Ti4VPd3 (1 1 0) in P4/mmm, 8.1 Å thin film by DFT-r2SCAN -> mean nearest-neighbour distance 2.651 Å, distance between the top and bottom atomic planes of the slab 6.497 Å, shortest interatomic distance d_min 2.497 Å
BaCoSi2 (1 0 0) in Pmmn, 7.7 Å thin film by vdW-DF3-opt1 (remark: doubtful: it includes the strain energy of another functional's geometry) -> surface formation energy 1.26 J/m2
CaZnIn in P-62m by DFT-r2SCAN -> lattice parameter along the a axis 7.333 Å, c 4.621 Å, density 5.100 g cm⁻³, mean nearest-neighbour distance 2.975 Å, shortest interatomic distance d_min 2.876 Å
In2GaAlTe4 in C2 by WC (remark: doubtful: it includes the strain energy of another functional's geometry) -> formation energy per atom -0.24 eV per atom
BaMg11Zn in P-1, neutral Zn-on-Mg antisite (next to 2 Ba, 9 Mg and 1 Zn), 26-atom cell by DFT-PBEsol -> near-Fermi-level density of states (DOS, window half-width ≈ 0.4 eV) 0.462 states/eV per atom
Cd4SnGeO8 in C2/m, neutral point defect Ge_i, supercell size: 28 atoms, reference: pure elements by PET-OMat-S+D3(BJ) (machine-learned potential) -> E_f 1.20 eV
Mg2Al2S2Se3, neutral point defect v_Se (3-fold site) in a sheet, 36-atom simulation cell by GAM -> IP 4.59 eV
V7Co in I4/mmm by DFT-PBEsol -> c33 340.3 GPa, c44 54.29 GPa, Hill-averaged Poisson ratio 0.350, polycrystalline P-wave velocity 6.629 km/s, speed of sound (shear waves, polycrystal) 3.183 km/s, ΘD (elastic) 459.9 K
Zr3Au3Cu2 in P-62m, Hf substituting for Zr, 1 in 9 by DFT-HSE06 -> near-Fermi-level density of states (DOS, window half-width ≈ 0.4 eV) 0.684 states/eV per atom
WC-type ZrTe by SG4 -> near-Fermi-level density of states (DOS, window half-width ≈ 0.4 eV) 0.275 states/eV per atom
V2AlC MAX phase in P63/mmc, point defect Pd_Al, 1 out of 8 by DFT-r2SCAN -> near-Fermi-level density of states (DOS, window half-width ≈ 0.4 eV) 0.583 states/eV per atom
Al2Se3 in Cmc21 by r2SCAN+D3(BJ) -> atomic volume 22.8 Å3/atom; vs observed: Al2Se3 (Cc): volume 24.63 Å³/atom (diffraction)
WPt2Ni2 in C2/m by DFT-r2SCAN -> near-Fermi-level density of states (DOS, window half-width ≈ 0.4 eV) 0.845 states/eV per atom
In2Ga2S3Te in P3m1, point defect Br_S (site 1 of 3), 1 out of 12 by r2SCAN+D3(BJ) -> lattice parameter along the a axis 3.875 Å, c 16.36 Å, average nearest-neighbor distance at the 3-coordinate dopant site 2.787 Å, relative change in mean atomic volume 0.969 %
LaYIn6 in P4/mmm, point defect Zn_In (next to 8 In, 2 La and 2 Y), 1 out of 24 by DFT-r2SCAN -> lattice parameter along the a axis 4.683 Å, c 9.345 Å, average nearest-neighbor distance at the 12-coordinate dopant site 3.266 Å, relative change in mean atomic volume -0.910 %
rutile RuO2, point defect Mo_Ru, 1 out of 8 by DFT-r2SCAN -> near-Fermi-level density of states (DOS, window half-width ≈ 0.4 eV) 0.619 states/eV per atom
Sr4Ta3NbO14 in Amm2 by DFT-PBEsol -> atomic volume 13.9 Å3/atom
Mg3CdZn2S6 in Cm, Al substituting for Mg (site 1 of 3), 1 in 9 by DFT (LDA) -> calculated max. energy gap near EF 1.865 eV, calculated highest occupied to lowest unoccupied eigenvalue gap 0.000 eV
CaLa2ZrO6 in R-3, (11-20) surface, 6.0 Å film by DFT-HSE06 -> calculated lowest direct bandgap 4.603 eV
Hf6CN2 (11-20) in P-31m, 5.6 Å thin film by DFT-PBEsol -> surface formation energy 2.67 J/m2
Hf2Nb4CN5 in P3m1, neutral point defect v_Nb (site 4 of 4), supercell size: 48 atoms, reference: pure elements by DFT-r2SCAN -> E_f 2.62 eV
YbRu2Si2, (100) film, t ≈ 8 Å, outermost Ru atoms replaced with Co by DFT-HSE06 -> near-Fermi-level density of states (DOS, window half-width ≈ 0.2 eV) 0.344 states/eV per atom, spin polarisation near the Fermi level 1.39 %, largest on-site spin moment 1.350 Bohr magnetons
MgAgBi (1 1 0) in F-43m, 7.0 Å thin film by DFT-r2SCAN -> mean nearest-neighbour distance 2.781 Å, distance between the top and bottom atomic planes of the slab 5.272 Å, shortest interatomic distance d_min 2.681 Å
Sn2Ge3SeTe4 in Imm2, (100) surface, 6.3 Å film by DFT-HSE06 -> IP 4.68 eV